Cu3NbSeTe3 in R3m was studied in PBEsol (remark: without LO-TO splitting), where its top zone-centre optical mode equals 298 cm⁻¹.
Gd$_2$S$_2$Te in I4/mmm was studied in PET-OMat-S (machine-learned potential) (remark: without LO-TO splitting), where its top zone-centre optical mode equals 313 cm⁻¹.
NbAu$_2$ in Immm was studied in PET-OMat-S (machine-learned potential) (remark: without LO-TO splitting), where its top zone-centre optical mode equals 166 cm⁻¹.
ordered AgGaSe$_{0.25}$S$_{0.25}$Te$_{1.5}$ in Pm was studied in PET-MAD-S 1.6 (machine-learned potential) (remark: without LO-TO splitting), where its top zone-centre optical mode equals 244 cm⁻¹.
Within MACE-MPA-0 (machine-learned potential), CsLaCdCl6 in P312 (remark: without LO-TO splitting) is found to have a top zone-centre optical mode of 229 cm⁻¹.
Within MACE-MPA-0 (machine-learned potential), La$_3$CoO in Pm$\bar{3}$m (remark: without LO-TO splitting) is found to have a top zone-centre optical mode of 218 cm⁻¹.
Within PBEsol, Zr4N2O5 in I4cm (-2% biaxial strain in the (110) plane) (remark: without LO-TO splitting) is found to have a top zone-centre optical mode of 784 cm⁻¹.
Al$_7$N$_2$P$_5$ in I$\bar{4}$m2 was studied in PET-OMat-S (machine-learned potential) (remark: without LO-TO splitting), where its top zone-centre optical mode equals 566 cm⁻¹.
TiNbSn$_2$As$_2$ in P4mm was studied in PBEsol (remark: without LO-TO splitting), where its top zone-centre optical mode equals 282 cm⁻¹.
Within PET-OMat-S (machine-learned potential), Pb$_2$MgNSb in P4/mmm (remark: without LO-TO splitting) is found to have a top zone-centre optical mode of 633 cm⁻¹.
Cr$_3$Rh$_4$ in I4/mmm was studied in PET-OMat-S (machine-learned potential) (remark: without LO-TO splitting), where its top zone-centre optical mode equals 303 cm⁻¹.
Within PBEsol, SiO2 in P42/mnm (on the lattice of GeO2) (remark: without LO-TO splitting) is found to have a top zone-centre optical mode of 732 cm⁻¹. When unstrained SiO2 (P3221) is measured, the highest zone-centre phonon is 1157 cm⁻¹ (1.5 K, infrared reflectivity fit).
RuAgPtNiAl$_4$ in Pmmm was studied in PET-OMat-S (machine-learned potential) (remark: without LO-TO splitting), where its top zone-centre optical mode equals 395 cm⁻¹.
Within MACE-MPA-0 (machine-learned potential), Sr4AgCu3 in Pmm2 (remark: without LO-TO splitting) is found to have a top zone-centre optical mode of 139 cm⁻¹.
YRhH$_6$ in R$\bar{3}$m was studied in PBEsol (remark: without LO-TO splitting), where its top zone-centre optical mode equals 2001 cm⁻¹.
CsLuO$_2$ in R$\bar{3}$m was studied in MACE-MPA-0 (machine-learned potential) (remark: without LO-TO splitting), where its top zone-centre optical mode equals 456 cm⁻¹.